Formula	Symmetry	System	Method	Remark	Result	lab value
Ge6 Ir7 Ti4	Im3̄m	neutral Ge antisite on the Ti site, 34-atom host supercell	r2SCAN meta-GGA	doubtful: the average over energy may be far from the value at the Fermi level itself, and can even change the other way	density of states within about 0.4 eV of the Fermi energy 0.478 states/eV per atom	-
Mo1 Se3 Te1 Ti1	P3m1	As atom occupying a Se lattice site (site 2 of 3), 1 out of 12	optB88-vdW	-	density of states within about 0.4 eV of the Fermi energy 0.514 states/eV per atom	-
CsCo2Se2	I4/mmm	-	HSE06 hybrid DFT	-	density of states within about 0.4 eV of the Fermi energy 0.157 states/eV per atom; electron spin polarization in an energy window around EF -99.95 %; largest single-site spin moment (m_max) 2.361 μB	ordered moment 0.772 μB (single crystal, for Co, 10 K, single-crystal neutron diffraction)
Mn1 Ni2 Sc2	C2/m	Fe atom occupying a Ni lattice site, 1 out of 12	HSE06 hybrid DFT	-	density of states within about 0.4 eV of the Fermi energy 0.489 states/eV per atom; electron spin polarization in an energy window around EF 0.12 %; total spin moment ms of the cell 1.409 μB; largest single-site spin moment (m_max) 3.994 μB	-
Fe3CoRh4As8	Cm	-	HSE06 hybrid DFT	-	density of states within about 0.4 eV of the Fermi energy 0.167 states/eV per atom	-
Nb2 S8 Ta1 W1	Pmm2	Cl atom occupying a S lattice site (next to 1 Nb and 2 Ta), 1 out of 16	SCAN+rVV10	-	density of states within about 0.4 eV of the Fermi energy 0.405 states/eV per atom	-
Ag1 Al1 Fe1 Ga1 Rh4	I4̄m2	-	DFT (PBEsol)	-	density of states within about 0.4 eV of the Fermi energy 0.609 states/eV per atom; electron spin polarization in an energy window around EF -4.90 %; Hill shear modulus 73.93 GPa; polycrystalline Young's modulus (Hill) 198.4 GPa; frequency of the highest optical mode at Γ in the computed cell 328.3 cm⁻¹; largest single-site spin moment (m_max) 3.199 μB	-
HfTe₃ (hafnium tritelluride)	P2₁/m	-	vdW-DF3-opt1	-	density of states within about 0.4 eV of the Fermi energy 0.321 states/eV per atom	-